First-principles data

We ran DFT (LDA) on half-Heusler LiAlSi ((110) plane strained biaxially by -1%) and found that its E<sub>strain</sub> is 1.730 meV/atom and its mean in-plane normal stress in the tension-positive convention is -1.703 GPa.
We ran DFT-PBEsol on TiAl<sub>2</sub>B<sub>6</sub> (R-3m) and found that its bulk modulus K is 214 GPa.
We ran PET-OMAD-S (machine-learned potential) on NaYS<sub>2</sub> (R-3m) and found that its volume per atom is 22.1 Å³/atom. Measurements on it find a volume of 22.49 Å³/atom (302 K, diffraction).
We ran GW (G0W0@PBE) on rock-salt CaTe (Fm-3m) and found that its calculated direct gap E<sub>g</sub>,dir is 3.921 eV.
We ran PET-OMAD-S (machine-learned potential) on defect chalcopyrite HgAl<sub>2</sub>Se<sub>4</sub> (I-4) (remark: without LO-TO splitting) and found that its highest Γ-point phonon frequency is 370 cm^-1.
We ran DFT-r2SCAN on Sn<sub>2</sub>Cu (P-3m1) and found that its E<sub>f</sub> is 0.19 eV atom⁻¹.
When ordered ZnS<sub>0.5</sub>Te<sub>0.5</sub> (P3m1) is calculated with DFT-PBEsol, the lowest q = 0 optical phonon frequency ν<sub>opt</sub> (minus sign if imaginary) is 47.56 cm^-1, the mean κ<sub>lat</sub> (T = 300 K) is 9.254 W m⁻¹ K⁻¹, the κ<sub>L</sub> perpendicular to c at 300 K is 10.13 W m⁻¹ K⁻¹ and the average lattice thermal conductivity of the isotopically pure crystal at 300 K is 9.630 W m⁻¹ K⁻¹.
We ran DFT-r2SCAN on B2 CoAl (Pm-3m) and found that its room-temperature resistivity is 3.5 micro-ohm cm. Experimentally, it has a resistivity of 14 μΩ cm (295 K).
When wurtzite BN ((11-20) plane strained biaxially by -1.6%) is calculated with GFN1-xTB (tight binding), the calculated E<sub>g</sub> is 9.65 eV. When unstrained BN (h-BN, P63/mmc) is measured, the band gap is 6.1 eV.
We ran DFT-PBEsol on BeZnSeTe (P3m1) and found that its lowest q = 0 optical phonon frequency ν<sub>opt</sub> (minus sign if imaginary) is 58.32 cm^-1, its mean high-frequency relative permittivity is 7.432 and its n<sub>avg</sub> (long-wavelength limit, mean over directions) is 2.726.
We ran DFT-r2SCAN on kotulskite (PdTe) ((0001) plane strained biaxially by +1.5%) and found that its volume per atom is 22.1 Å³/atom. Measurements on unstrained PdTe (P63/mmc) find a volume of 21.17 Å³/atom (diffraction).
We ran PET-OMat-S (machine-learned potential) on ordered Nb<sub>0.5</sub>Ta<sub>0.5</sub> (Pm-3m) and found that its bulk modulus K is 177 GPa.
When CoRuAl<sub>2</sub> (P4/mmm) is calculated with DFT-PBEsol (remark: doubtful), the near-Fermi-level density of states (DOS, window half-width ≈ 0.4 eV) is 0.560 states/eV per atom.
When TiSiC<sub>2</sub> (P-4m2) ((110)-plane biaxial strain: -2.4%, cell clamped out of plane) is calculated with HSEsol (remark: doubtful: the step to a band edge, which was taken from another method's bands, may not hold here), the calculated direct gap E<sub>g</sub>,dir is 1.514 eV.
When HgF<sub>2</sub> (Fm-3m) (-2.4% [111] uniaxial strain, lateral dimensions fixed) is calculated with MACE-MPA-0 (machine-learned potential), the E<sub>strain</sub> is 3.007 meV/atom and the σ (uniaxial, tension positive) is -2.734 GPa.
When zinc-blende GaAs (F-43m) (under 3 GPa pressure) is calculated with DFT-PBEsol, the unit cell dimension a is 5.617 Å, the D<sub>calc</sub> is 5.421 g/cm³, the average nearest-neighbor distance is 2.432 Å, the shortest Ga–neighbor distance in the first coordination shell is 2.432 Å, the longest Ga bond length in the first coordination shell is 2.432 Å and the volumetric change is -3.772 %. As measured, GaAs (F-43m) at ambient pressure has a density of 5.3161 g/cm³ (298 K, given as specific gravity). As measured, GaAs (zincblende, F-43m) at ambient pressure has a = 5.653 Å (300 K).